DFT results

UAg<sub>2</sub>Si<sub>2</sub> (No. 139) by DFT (r2SCAN) => heat of formation -0.2 eV per atom
Mg<sub>2</sub>CuAlS<sub>4</sub> (No. 121) by hybrid DFT (HSE06) => heat of formation -1.3 eV per atom
O3-NaCoO<sub>2</sub> (No. 166) by DFT (PBEsol) => heat of formation -1.4 eV per atom
MgMn<sub>7</sub>S<sub>4</sub>Se<sub>4</sub> (No. 156) by PET-OMat-S (machine-learned potential) (remark: not the ground state) => heat of formation -0.6 eV per atom
RuBi<sub>4</sub>Cl<sub>2</sub> (No. 87) by PET-MAD-S 1.6 (machine-learned potential) (remark: doubtful: it includes the strain energy of another functional's geometry) => heat of formation -0.5 eV per atom
Rh<sub>7</sub>Ag (No. 225) by RPA@r²SCAN => heat of formation 0.2 eV per atom
CuSn<sub>6</sub>Sb<sub>2</sub> (No. 189) by SG4 => heat of formation 0.0 eV per atom
VNbTiRu3 (P4mm) by DFT (r2SCAN) => heat of formation -0.5 eV per atom
Sn<sub>6</sub>CO<sub>2</sub> (No. 162) by mBEEF => heat of formation 0.2 eV per atom
Sr<sub>3</sub>Pt (No. 182) by DFT (r2SCAN) => heat of formation -0.6 eV per atom
NaH<sub>2</sub>PO<sub>4</sub> (No. 43) by DFT (PBEsol) => heat of formation -1.9 eV per atom [experiment: NaH2PO4 (P21/c): formation enthalpy -1538 kJ/mol (298 K)]
NbTaTi<sub>2</sub>O<sub>8</sub> (No. 21) by DFT (PBEsol) => heat of formation -2.9 eV per atom
Ti3CoNi2Si3 (P3m1) by OFR2 (remark: doubtful: it includes the strain energy of another functional's geometry) => heat of formation -0.3 eV per atom
PS<sub>3</sub>F (No. 7) by SOGGA11 (remark: doubtful: it includes the strain energy of another functional's geometry) => heat of formation -0.5 eV per atom
Ba<sub>2</sub>CoLiN (No. 123) by hybrid DFT (HSE06) => heat of formation 0.0 eV per atom
NbMo (No. 44) by PBEsol+SOC (remark: doubtful: it includes the strain energy of another functional's geometry) => heat of formation -0.1 eV per atom
Ta<sub>3</sub>TiC<sub>2</sub>Ge<sub>2</sub> (No. 156) by RPA@r²SCAN => heat of formation -0.6 eV per atom
CoIn<sub>2</sub>Si<sub>2</sub> (No. 12) by DFT (LDA) (remark: doubtful: it includes the strain energy of another functional's geometry) => heat of formation 0.0 eV per atom
Ru<sub>4</sub>IrCoSi<sub>2</sub> (No. 115) by DFT (r2SCAN) => heat of formation 0.0 eV per atom
Fe<sub>3</sub>PtNi<sub>4</sub> (No. 12) by TM (remark: doubtful: it includes the strain energy of another functional's geometry) => heat of formation -0.1 eV per atom
Ga<sub>2</sub>Al<sub>5</sub>Bi<sub>7</sub> (No. 160) by PET-OMat-S (machine-learned potential) => heat of formation 0.1 eV per atom
Ca<sub>2</sub>Nb<sub>2</sub>O<sub>7</sub> (No. 12) by SCAN (remark: doubtful: it includes the strain energy of another functional's geometry) => heat of formation -3.2 eV per atom [experiment: Ca2Nb2O7 (P21): formation enthalpy -3346 kJ/mol, or -3.153 eV/atom (298.15 K)]
W<sub>2</sub>TiS<sub>6</sub> (No. 187) by HSE06+D3(BJ) (remark: doubtful: it includes the strain energy of another functional's geometry) => heat of formation -1.1 eV per atom
Sr<sub>2</sub>Au<sub>6</sub>Ge (No. 225) by WC (remark: doubtful: it includes the strain energy of another functional's geometry) => heat of formation -0.5 eV per atom
Rb<sub>2</sub>Na<sub>2</sub>Cu<sub>2</sub>SbP (No. 6) by DFT (LDA) (remark: doubtful: it includes the strain energy of another functional's geometry) => heat of formation -0.3 eV per atom
Sc<sub>3</sub>TaSn<sub>2</sub> (No. 164) by DFT (PBEsol) => heat of formation -0.5 eV per atom
SbAgSe<sub>2</sub> (No. 166) by rVV10 => heat of formation -0.2 eV per atom [experiment: SbAgSe2 (Fm-3m): formation enthalpy -91 kJ/mol (298 K, EMF)]
Ba<sub>3</sub>SrNi<sub>2</sub>Bi<sub>2</sub>O<sub>12</sub> (No. 115) by DFT (r2SCAN) => heat of formation -1.9 eV per atom
Nb<sub>2</sub>Co<sub>4</sub>Al<sub>3</sub> (No. 164) by DFT (r2SCAN) => heat of formation -0.4 eV per atom
C<sub>12</sub>H<sub>12</sub>Cl<sub>12</sub> (No. 2) by hybrid DFT (HSE06) (remark: doubtful: it includes the strain energy of another functional's geometry) => heat of formation -0.2 eV per atom
WSn<sub>3</sub>S<sub>2</sub>Se<sub>6</sub> (No. 156) by hybrid DFT (HSE06) (remark: doubtful: it includes the strain energy of another functional's geometry) => heat of formation -0.3 eV per atom
Bi<sub>2</sub>Sb<sub>4</sub>SeTe<sub>8</sub> (No. 156) by PET-OMat-S+D3(BJ) (machine-learned potential) => heat of formation -0.2 eV per atom